Computed values

When LaOBr (P4/nmm) is measured, the band gap is 5.35 eV (powder, diffuse reflectance). When lanthanum oxybromide (LaOBr) (P4/nmm) is calculated with r²SCAN+rVV10, the calculated VBM–CBM gap is 4.2 eV.
We ran r²SCAN on Ca2BeN2 (I4/mmm) and found that its calculated VBM–CBM gap is 1.5 eV.
We ran HSE06 on lithium hafnate (Li2HfO3) (C2/c) and found that its calculated VBM–CBM gap is 6.0 eV.
We ran HSE06 on AlInTeO6 (P321) and found that its calculated VBM–CBM gap is 4.1 eV.
When AlSrSiN3 (Cc) is calculated with HSE06, the calculated VBM–CBM gap is 4.6 eV.
We ran HSE06 on BeKAs (C2/m) and found that its calculated VBM–CBM gap is 2.2 eV.
When MnZnO2 (Pna21) is calculated with HSE06, the calculated VBM–CBM gap is 2.2 eV.
When Hf2GaBiO8 (P2) is calculated with DD-r²SCANH with spin-orbit coupling, the calculated VBM–CBM gap is 3.8 eV.
When Al3Zn2Na3S8 (P-4) is calculated with DD-r²SCANH with spin-orbit coupling, the calculated VBM–CBM gap is 4.7 eV.
We ran HSE06 on GaSrGeN3 (P21) and found that its calculated VBM–CBM gap is 3.7 eV.
When Ga3Nb4Lu2C3 (Cmcm) is calculated with r²SCAN, the calculated VBM–CBM gap is 0.0 eV.
We ran r²SCAN on Ir2Os2MgY3 (P4/mmm) and found that its calculated VBM–CBM gap is 0.0 eV.
In experiments on BN (F-43m), the band gap is 6.4 eV (zincblende, 300 K, indirect). We ran HSE06 on c-boron nitride and found that its calculated VBM–CBM gap is 5.8 eV.
When Ta3CN2 (P-62m) is calculated with r²SCAN+rVV10, the calculated VBM–CBM gap is 0.0 eV.
We ran HSE06 on Sn7In15Mg9BiN32 (Cm) and found that its calculated VBM–CBM gap is 1.4 eV.
When Mg5Li2S6 (P42/nmc) is calculated with DD-r²SCANH, the calculated VBM–CBM gap is 5.4 eV.
When double perovskite Ca2NaIO6 is calculated with G0W0 with spin-orbit coupling, the calculated VBM–CBM gap is 5.8 eV.
We ran r²SCAN on CoNi (Pbcm) and found that its calculated VBM–CBM gap is 0.0 eV.
We ran HSE06 on In3ClF2 (P4/nmm) and found that its calculated VBM–CBM gap is 0.9 eV.
We ran r²SCAN on Sn3Sr7O2 (Cmmm) and found that its calculated VBM–CBM gap is 0.0 eV.
We ran DD-r²SCANH with spin-orbit coupling on normal spinel magnesium orthostannate (Fd-3m) and found that its calculated VBM–CBM gap is 5.2 eV.
In the lab, SnO2 (Pbcn) shows a band gap of 3.74 eV (film, optical transmission). We ran HSE06 on alpha-PbO2-type tin dioxide (Pbcn) and found that its calculated VBM–CBM gap is 3.1 eV.
When AlBeCuSi2S7 (P31) is calculated with r²SCAN, the calculated VBM–CBM gap is 1.9 eV.
When BeGa2SnP4 (I-4) is calculated with r²SCAN, the calculated VBM–CBM gap is 1.3 eV.